r²SCAN+rVV10 predicts that monoclinic digallium trisulfide (space group Cc, No. 9) (-1% uniaxial strain along [010]) has a calculated bandgap energy of 2.3 eV. Experimentally, unstrained Ga2S3 (monoclinic, Cc) has a band gap of 3.05 eV (single crystal, 300 K, thermoreflectance). PET-OMat-S (machine-learned potential) gives Al5Ni4Co (space group P4/mmm, No. 123) an E_form of -0.6 eV/atom. PET-OMat-S (machine-learned potential) gives Ba4N2Se (space group Cmcm, No. 63) a frequency of the lowest Γ-point optical mode (negative values denote imaginary frequencies) of -74.80 cm⁻¹. vdW-DF predicts that Li3NbS4 (space group P-43m) has an E_form of -1.4 eV/atom. r²SCAN predicts that MoNb3O6 (space group R3, No. 146) (remark: doubtful: two programs disagree under PBEsol) has an E_form of -2.2 eV/atom. TPSS predicts that ordered In0.5Al0.5S (space group C2/m, No. 12) (remark: doubtful: it includes the strain energy of another functional's geometry) has an E_form of -0.8 eV/atom. PBEsol predicts that Si2GeP4 (space group Imma, No. 74) has a longitudinal wave speed cL in a polycrystal of 6.221 km s⁻¹, a speed of sound (shear waves, polycrystal) of 2.588 km s⁻¹ and a ΘD (elastic) of 335.6 K. PET-OMAD-S+D3(BJ) (machine-learned potential) gives AlLa3S6 (space group P3m1, No. 156) an elastic stiffness constant C11 of 42.64 GPa, an elastic stiffness constant C12 of 109.1 GPa, an elastic stiffness constant C13 of 52.83 GPa, an elastic stiffness constant C33 of 72.66 GPa and an elastic stiffness constant C44 of 32.71 GPa.